DFT results

Calculations on CoCuAl2 in Fm-3m, #225 (same cell size and shape as RhCuAl2) with WC yield a total magnetic moment per atom of 0.00 μB/atom.
With GLLB-SC, we obtain for vacancy-ordered double perovskite Cs2SnCl6 (under an applied pressure of 3 GPa) a calculated direct band gap of 4.521 eV. Experiment gives Cs2SnCl6 (vacancy-ordered double perovskite, Fm-3m) at ambient pressure a band gap of 3.9 eV.
With MACE-MPA-0+D3(BJ) (machine-learned potential), we obtain for TiO2 in Pnma, #62 a cell volume per atom of 17.1 Å³/atom. Experimentally, TiO2 (P42/mnm) has a volume of 10.41 Å³/atom (diffraction).
With r2SCAN meta-GGA, we obtain for cubic diamond (C) (uniaxial strain ε = +1.6% along [001]) a cell volume per atom of 5.7 Å³/atom. Experiment gives unstrained C (Fd-3m) a volume of 5.67 Å³/atom (323 K, diffraction).